Calculated properties

trigonal magnesium beryllium nitride MgBe$_{2}$N$_{2}$ (P$\bar{3}$m1), neutral vacancy on the nitrogen sublattice ($\mathrm{V_{N}}$), nitrogen chemical potential at its upper limit; r2SCAN; ΔE$_{f}$ 6.57 eV
tetragonal Be$_{2}$Ge$_{3}$As$_{2}$Te (P$\bar{4}$m2); HSE06; calculated lowest direct bandgap 1.16 eV
hexagonal barium copper silicide BaCuSi (P6$_{3}$/mmc); r2SCAN; rigidity modulus 23 GPa; elastic modulus 61 GPa
tetragonal CdLi$_{2}$GeS$_{4}$ (I$\bar{4}$); r2SCAN; ΔH$_{f}$ -0.99 eV/atom
monoclinic SnCd$_{3}$SF$_{6}$ (Pc); r²SCAN+rVV10; ΔH$_{f}$ -2.13 eV/atom
BiInO4 (P2/c); r²SCAN+rVV10; ΔH$_{f}$ -1.37 eV/atom
rhombohedral rubidium thallium telluride Rb$_{7}$TlTe$_{4}$ (R$\bar{3}$m); r2SCAN; mean atomic volume 50.9 A^3/atom
triclinic W$_{12}$Y$_{11}$SiO$_{48}$ (P1); HSE06; mean atomic volume 13.0 A^3/atom
Mo2AuN (#166); r2SCAN; mean atomic volume 13.3 A^3/atom
tetragonal magnesium tin selenide Mg$_{2}$SnSe$_{4}$ (I4/mmm); r²SCAN+rVV10; density ρ 4.94 g/cm3; cohesive energy of the solid 3.46 eV/atom; electronic density of states at the Fermi level N(E$_{F}$) 0.215 per eV per atom
orthorhombic CoAl$_{4}$ intermetallic (Cmmm); r²SCAN, from the Fermi surface; mean free-carrier plasma frequency ω$_{pl}$ 4.68 eV
C16 FeZr$_{2}$; r2SCAN; net spin moment 0.52 μB per atom
BeB2O4 (R-3); r2SCAN; bulk elastic modulus 267 GPa
Os2GaAl3 (C2), (11-1) surface; r2SCAN (remark: may be polar); surface energy σ 2.21 J/m²
monoclinic Nb$_{16}$Sr$_{6}$NaCsO$_{32}$ (Pm); r2SCAN; mean surface energy of the equilibrium morphology 0.64 J/m²; percentage of total facet area from the dominant form in the equilibrium morphology 71 %; flatness of the minimum-surface-energy crystal shape 4.68; particle elongation (Gibbs–Wulff construction) 1.03; particle sphericity from the Wulff construction 0.62; energy of formation of a 5 nm nanocrystal -2.693 eV/atom
monoclinic thallium tungsten oxide Tl$_{2}$WO$_{4}$ (C2); r2SCAN; electronic part of the relative permittivity at the r²SCAN level 4.05
trigonal cadmium aluminum boride Cd$_{3}$Al$_{7}$B$_{12}$ (P3m1); r2SCAN; particle elongation (Gibbs–Wulff construction) 1; flatness of the minimum-surface-energy crystal shape 5.38; percentage of total facet area from the dominant form in the equilibrium morphology 72 %; mean surface energy of the equilibrium morphology 0.62 J/m²
Ba4AgHgGeSb (P4/mmm), (102) surface; r2SCAN (remark: perhaps lowered by a distortion); surface energy σ 0.50 J/m²
MgAl2ZrN4 (R-3m); r2SCAN; mean atomic volume 11.2 A^3/atom
orthorhombic hafnium tin oxide Hf$_{3}$SnO$_{7}$ (Pca2$_{1}$); r2SCAN; bulk elastic modulus 88 GPa
TaRuTe4 (C2/m); r2SCAN; rigidity modulus 12 GPa; elastic modulus 30 GPa
orthorhombic AlLaSrBaO$_{5}$ (Ima2); PBEsol ΔSCF, scaled to measurement; estimated lowest 4f→5d absorption energy of Ce³⁺ 2.85 eV
Pr$_{12}$AlGe$_{8}$Si$_{3}$ (#38); r2SCAN; mean atomic volume 25.8 A^3/atom
tetragonal platinum zinc telluride Pt$_{8}$Zn$_{6}$Te (P4/mmm); r2SCAN; mean atomic volume 15.4 A^3/atom